According to r2SCAN+U fit to orders, nickel monoxide in P63/mmc (transition: Néel) has a molecular-field Néel point (fit to ordered spin states) of 362 K, a Curie–Weiss temperature Θ_CW from exchange parameters fitted to magnetic orderings of -319 K, a spin-wave bandwidth (total-energy mapping method) of 101 meV and a spin-wave speed c from a spin model fitted to the energies of magnetic orderings of 30.5 km s⁻¹. Measurements on NiO (Fm-3m) find a Curie-Weiss temperature of -1310 K and a highest magnon energy of 117 meV (roughly, at 78 K, by inelastic neutron scattering, on a crystal with four domains).
At the r2SCAN+rVV10 level, La2Th3 in Immm shows a bulk modulus B of 38 GPa.
At the r2SCAN+rVV10 level, RhOSe in C2/c shows a mass density of 7.48 g/cm^3, a decomposition energy (negative if stable) of 89 meV atom⁻¹, a crystal binding energy relative to isolated atoms of 4.47 eV atom⁻¹ and a Fermi-level density of states of 0.59 per eV per atom.
At the HSE06 level, SiC2F8 in C2 shows a calculated direct band gap of 8.34 eV.
At the r2SCAN level, ZnMo2O5 in Immm shows a mass density of 7.20 g/cm^3, a decomposition energy (negative if stable) of 339 meV atom⁻¹, a crystal binding energy relative to isolated atoms of 5.05 eV atom⁻¹ and a Fermi-level density of states of 0.04 per eV per atom.
At the r2SCAN+U level, LaCoInO5 in Pmmm shows a mass density of 5.71 g/cm^3, a decomposition energy (negative if stable) of 284 meV atom⁻¹ and a Fermi-level density of states of 0.13 per eV per atom.
At the r2SCAN level, MgGa2GeO6 in C2/c shows a formation enthalpy of -2.21 eV atom⁻¹.
At the r2SCAN level, Ba3Sn3Bi4 in P21/m shows a cell volume per atom of 37.9 Å³/atom.